Calculated properties

When orthorhombic Rb$_{4}$Li$_{2}$BiSb (Amm2) (uniaxial [001] strain of -1.5%) is calculated with HSE12 (remark: without LO-TO splitting), the highest optical phonon frequency at Γ is 435 cm^-1. We ran optB88-vdW on hexagonal Sc$_{3}$CoAl$_{3}$Sn$_{2}$ (P-62m) (same cell size and shape as Sc$_{3}$CoAl$_{3}$Ge$_{2}$) and found that its density of electronic states g(E) within roughly 0.2 eV on either side of the Fermi level is 0.309 states/eV per atom. We ran AM05 on Na3WO3F3 (R3) (+2.4% uniaxial strain along [0001]) and found that its cell volume per atom is 14.0 Å³ per atom. When trigonal MgHg$_{7}$SSe$_{7}$ (P3m1) is calculated with r²SCAN, the formation energy from the elements is -0.39 eV/atom. We ran GGA-PBEsol on orthorhombic Gd$_{2}$MnFe$_{2}$ (Immm) (pressurized to 5 GPa) and found that its distance from Gd to its farthest first-shell neighbor is 3.244 Å and its volume change is -4.150 %. We ran HSE12s+SOC on CdHg3ZnS5 (R3m) and found that its cell volume per atom is 24.4 Å³ per atom. When tetragonal RuTi$_{2}$ (I4/mmm) is calculated with HSE, the theoretical energy gap is 0.00 eV. We ran GGA-PBEsol on tetragonal Ca$_{5}$Ag (P4/mmm) and found that its cell volume per atom is 34.7 Å³ per atom. We ran r²SCAN on Cu2GeS2Te (Imm2) and found that its lattice constant a is 3.937 Å, its unit-cell edge length b is 11.47 Å, its cell parameter along the c axis is 5.545 Å, its density is 5.193 g/cm³, its average nearest-neighbor distance is 2.323 Å and its shortest bond length from Te to its first coordination sphere is 2.608 Å. We ran PET-OMat-S (machine-learned potential) on hexagonal NbIr$_{3}$ (P6$_{3}$/mmc) and found that its formation energy from the elements is -0.61 eV/atom. When monoclinic AgAuAs$_{2}$O$_{4}$ (Pm) is calculated with optB88-vdW, the cell volume per atom is 14.6 Å³ per atom. When In2AlAsSb2 (P3m1) (+2% biaxial strain in the (0001) plane) is calculated with GGA-PBEsol (remark: without LO-TO splitting), the highest optical phonon frequency at Γ is 332 cm^-1. We ran SevenNet-0 (machine-learned potential) on Pt3Ni2Au (P4/mmm) and found that its elastic modulus C$_{44}$ is 41.99 GPa, its ν (Hill average) is 0.389, its polycrystalline longitudinal elastic wave velocity v$_{l}$ is 3.929 km/s, its polycrystalline shear wave velocity is 1.675 km/s and its Debye temperature from elastic constants is 230.4 K. When Zr2TiGeO8 (C222) is calculated with GGA-PBEsol, the theoretical energy gap is 2.91 eV. We ran HSE12s on tetragonal ordered Ta$_{0.5}$Nb$_{0.5}$Pd (P4/mmm) and found that its density of electronic states g(E) within roughly 0.2 eV on either side of the Fermi level is 0.664 states/eV per atom. We ran HSE on rhombohedral Ca$_{2}$CuZn$_{3}$ (R-3m) and found that its lowest q = 0 optical phonon frequency ν$_{opt}$ (minus sign if imaginary) is 90.21 cm^-1. We ran GGA-PBEsol on rhombohedral NaLi$_{2}$BiBr$_{6}$ (R-3) ((0001) biaxial strain, ε$_{∥}$ = +2.25%, ε$_{⊥}$ = 0) and found that its total energy per atom referenced to zero strain is 3.769 meV atom⁻¹ and its mean biaxial stress (tension positive) is 0.881 GPa. When unstrained BaTe (Fm-3m) is measured, the volume is 42.62 Å³/atom (diffraction). We ran PET-MAD-S 1.6+D3(BJ) (machine-learned potential) on rock-salt BaTe (Fm-3m) (-1.5% biaxial strain in the (001) plane) and found that its cell volume per atom is 41.7 Å³ per atom. When rhombohedral SrThCl$_{6}$ (R-3) (under +2.25% shear between [11-20] and [0001]) is calculated with SevenNet-0 (machine-learned potential) (remark: doubtful: it relaxed to a cell whose proportions differ from the given one's by over 8%), the total energy per atom referenced to zero strain is 0.324 meV atom⁻¹ and the shearing stress (τ) is 0.132 GPa. We ran r²SCAN on monoclinic Hf$_{5}$S (C2/m) (remark: without LO-TO splitting) and found that its highest optical phonon frequency at Γ is 342 cm^-1. We ran r²SCAN on trigonal HfMoSi$_{2}$C$_{4}$ (P3m1) ((0001) in-plane biaxial strain of -2%) and found that its lattice constant a is 3.160 Å, its cell parameter along the c axis is 11.09 Å, its density is 6.560 g/cm³, its average nearest-neighbor distance is 1.935 Å, its shortest bond length from Si to its first coordination sphere is 1.847 Å and its distance from Si to its farthest first-shell neighbor is 1.924 Å. When Sc2HfZn (P4/mmm) is calculated with rev-vdW-DF2, the lowest q = 0 optical phonon frequency ν$_{opt}$ (minus sign if imaginary) is 106.7 cm^-1. We ran PBEsol+DMFT on trigonal TiSnS$_{4}$ (P3m1) ((0001) in-plane biaxial strain of -3%) and found that its theoretical energy gap is 0.36 eV. As measured, HgS (F-43m) has a volume of 25.05 Å³/atom (diffraction). When beta-HgS is calculated with optPBE-vdW, the cell volume per atom is 27.5 Å³ per atom.